## defect chalcopyrite zinc thiogallate, on the lattice of CdGa2S4
DFT-PBEsol results
calculated band gap: 1.95 eV

## potassium selenide [Fm3̄m], on the lattice of K2Te
HSE06@PBE results
calculated band gap: 2.60 eV

## B3 zinc oxide, -4.5% uniaxial strain along [111], other dimensions held
GW (G₀W₀@PBE) results
calculated band gap: 1.88 eV
lab value: unstrained ZnO (zinc blende, F-43m): band gap = 3.27 eV

## antifluorite lithium sulfide [Fm3̄m], +1.2% biaxial strain in the (111) plane
GW (G₀W₀@PBE) results
calculated band gap: 4.97 eV

## SrPd₂As₂ [Fmmm]
RPBE results
calculated band gap: 0.00 eV
lab value: SrPd2As2 (I4/mmm): band gap = 0 eV (a metal, no gap)

## rocksalt tin telluride [Fm3̄m]
r²SCAN0 results
remark: doubtful: the step to a band edge, which was taken from another method's bands, may not hold here
calculated band gap: 0.00 eV
lab value: band gap = 0.18 eV (NaCl type, at L)

## Rb4I3F [Pm-3m]
r²SCAN+D3(BJ) results
calculated band gap: 4.32 eV

## ordered In₀.₅Ga₀.₅N [P4̄m2]
GW (G₀W₀@PBE) results
calculated band gap: 0.92 eV
lab value: In0.5Ga0.5N (alloy, wurtzite, P63mc): band gap = 1.75 eV (film, 295 K, optical absorption)

## NaCl-type barium selenide, -0.5% uniaxial strain along [110]
HSE06@PBE results
calculated band gap: 2.70 eV
lab value: unstrained BaSe (NaCl structure, Fm-3m): band gap = 3.42 eV (2 K, indirect, X-Gamma)

## InAlP2 [P-4m2]
HSE06@PBE results
calculated band gap: 2.26 eV
lab value: In0.5Al0.5P (zincblende random alloy, F-43m): smallest direct gap = 2.6 eV (film, low-temperature optical absorption)

## zincblende gallium phosphide [F4̄3m], at 1 GPa
vdW-DF2 results
calculated band gap: 1.75 eV
lab value: GaP (F-43m): band gap = 2.24 eV (p-type)

## ordered In₀.₅Sc₀.₅N [P4̄m2]
GW (G₀W₀@PBE) results
calculated band gap: 2.07 eV

## A15 Ta₃Sn
DFT (r2SCAN) results
calculated band gap: 0.00 eV
lab value: band gap = 0 eV (A15, a metal, no gap)

## diamond (carbon)
HSE06@PBE results
calculated band gap: 5.28 eV
lab value: band gap = 5.47 eV (diamond, 300 K)

## CsCl-type cobalt aluminide, at 5 GPa
WC results
calculated band gap: 0.00 eV
lab value: CoAl (Pm-3m) at ambient pressure: band gap = 0 eV (metallic, no gap)

## hexagonal molybdenum phosphide, +4.5% biaxial strain in the (10-10) plane
DFT-PBE results
calculated band gap: 0.00 eV
lab value: unstrained MoP (P-6m2): band gap = 0 eV (a metal, no gap)

## TiW₂CN₂ [P6̄m2]
DFT-PBE results
calculated band gap: 0.00 eV

## TaVN2 [Pmm2], on the lattice of TaNbN2
r²SCAN+SOC results
calculated band gap: 0.00 eV

## alpha-nickel(II) sulfide [P6₃/mmc]
HSEsol results
calculated band gap: 0.00 eV
lab value: band gap = 0.15 eV (hexagonal NiAs-type, low-temperature phase, single crystal, optical reflectivity)

## zincblende aluminum phosphide
rSCAN results
calculated band gap: 1.92 eV
lab value: band gap = 2.45 eV (300 K)

## wurtzite CdS [P63mc], at 4.5 GPa
DFT (LDA) results
calculated band gap: 1.13 eV
lab value: CdS (P63mc) at ambient pressure: band gap = 2.4 eV (bulk)

## CdPt [P6̄m2]
rSCAN results
calculated band gap: 0.00 eV

## rock-salt BaTe [Fm-3m], +0.75% uniaxial strain along [001]
GW (G₀W₀@PBE) results
calculated band gap: 2.48 eV

## rocksalt sodium bromide, at 2 GPa
rSCAN results
calculated band gap: 5.18 eV
lab value: NaBr (Fm-3m) at ambient pressure: optical gap = 6.7 eV (lowest absorption peak)